Crystal, Space group, System, Functional, Remark, Result, measured
CoCuAl₅, Cm, -, r²SCAN, -, density of states within about 0.2 eV of the Fermi level 0.411 states/eV per atom, -
Pt₂GeSi, Pmc2₁, -1% isotropic strain within the (001) plane, PBE, -, "density of states within about 0.2 eV of the Fermi level 0.246 states/eV per atom; energy relative to the unstrained cell 2.334 meV/atom; mean in-plane stress, positive in tension -2.285 GPa", -
Tl₂Ga₂SbBi₃, Pm, "(001) biaxial strain, ε∥ = -3.6%, ε⊥ = 0", WC, -, density of states within about 0.2 eV of the Fermi level 0.444 states/eV per atom, -
IrNiSi₂, Pmn2₁, -1.5% isotropic strain within the (001) plane, PBEsol, -, "density of states within about 0.2 eV of the Fermi level 0.170 states/eV per atom; energy relative to the unstrained cell 6.957 meV/atom; mean in-plane stress, positive in tension -5.670 GPa", -
Nb₂Se₃, P2₁/m, -, r²SCAN, -, density of states within about 0.2 eV of the Fermi level 0.458 states/eV per atom, -
ScGe₂InTe₅, P3m1, P = 4 GPa, rSCAN, -, density of states within about 0.2 eV of the Fermi level 0.371 states/eV per atom, -
AgF2, P42/mnm, -, PBEsol, -, density of states within about 0.2 eV of the Fermi level 0.607 states/eV per atom, -
Fe4PtNi5, P2/m, -4.5% biaxial strain in the (100) plane, PBE, -, density of states within about 0.2 eV of the Fermi level 0.883 states/eV per atom; spin polarisation near the Fermi level -46.09 %; largest spin moment on one atom 2.612 μB, -
TiMoSe₂Te₂, P6̄m2, -, r²SCAN+rVV10, -, density of states within about 0.2 eV of the Fermi level 0.333 states/eV per atom, -
hcp lithium, P6₃/mmc, "uniaxial [112̄0] strain of +2%, laterally clamped", PBE, -, "density of states within about 0.2 eV of the Fermi level 0.496 states/eV per atom; mean Fermi velocity 7.618 10⁵ m/s; energy relative to the unstrained cell 0.351 meV/atom; uniaxial stress, positive in tension 0.353 GPa", -
MoVSi, F4̄3m, -, PBEsol, -, density of states within about 0.2 eV of the Fermi level 1.150 states/eV per atom; mean Fermi velocity 3.198 10⁵ m/s; elastic constant C11 153.9 GPa; elastic constant C12 168.7 GPa; elastic constant C44 30.35 GPa, -
L12 Pt3Sn, Pm-3m, at 7.5 GPa, MS2, -, density of states within about 0.2 eV of the Fermi level 0.299 states/eV per atom; mean Fermi velocity 3.292 10⁵ m/s, -
CoNiGe₂, Pmc2₁, "[100], [010] shear strain component = +3.38%", PBE, -, density of states within about 0.2 eV of the Fermi level 0.366 states/eV per atom; energy relative to the unstrained cell 3.933 meV/atom; shear stress 2.739 GPa, -
AlB₂P₂As, P3m1, -, PBE, -, density of states within about 0.2 eV of the Fermi level 0.224 states/eV per atom, -
Ta₂Nb₂AsP₃, C2, -, PBE, doubtful, density of states within about 0.2 eV of the Fermi level 0.105 states/eV per atom, -
NiAs-type MoN, P63/mmc, "+2.25% biaxial strain in the (11-20) plane, other dimensions held", WC, -, "density of states within about 0.2 eV of the Fermi level 0.519 states/eV per atom; mean Fermi velocity 6.447 10⁵ m/s; energy relative to the unstrained cell 29.07 meV/atom; mean in-plane stress, positive in tension 19.30 GPa", -
CsCl-type ruthenium aluminide, -, at the lattice parameters of RuGa, rev-vdW-DF2, -, density of states within about 0.2 eV of the Fermi level 0.832 states/eV per atom; mean Fermi velocity 5.396 10⁵ m/s; shear modulus (Hill average) 98.68 GPa; Young's modulus (Hill average) 251.0 GPa; elastic constant C11 289.8 GPa; elastic constant C12 130.1 GPa, "unstrained RuAl (Pm-3m): shear modulus = 106 GPa (polycrystal, experimental column of Table 8), Young's modulus = 267 GPa"
AuSb2, Fm-3m, -, r²SCAN, doubtful, density of states within about 0.2 eV of the Fermi level 0.335 states/eV per atom; mean Fermi velocity 11.24 10⁵ m/s, -
IrNiGeSi, Pm, -, PBE, -, density of states within about 0.2 eV of the Fermi level 0.381 states/eV per atom, -
Cu₃In, P3̄m1, -, PW91, doubtful, density of states within about 0.2 eV of the Fermi level 0.310 states/eV per atom, -
Li₂AlGa₂As, P3m1, -, RPBE, -, density of states within about 0.2 eV of the Fermi level 0.196 states/eV per atom, -
RuGe₂, Fm3̄m, -, PBEsol, -, density of states within about 0.2 eV of the Fermi level 0.802 states/eV per atom; mean Fermi velocity 4.587 10⁵ m/s, -
CrMoN₂, P6₃/mmc, "(0001) biaxial strain, ε∥ = +3.6%, ε⊥ = 0", PBEsol, -, "density of states within about 0.2 eV of the Fermi level 0.687 states/eV per atom; energy relative to the unstrained cell 54.14 meV/atom; mean in-plane stress, positive in tension 25.28 GPa", -
Si5C3, Cm, -, PBEsol, -, density of states within about 0.2 eV of the Fermi level 0.109 states/eV per atom, -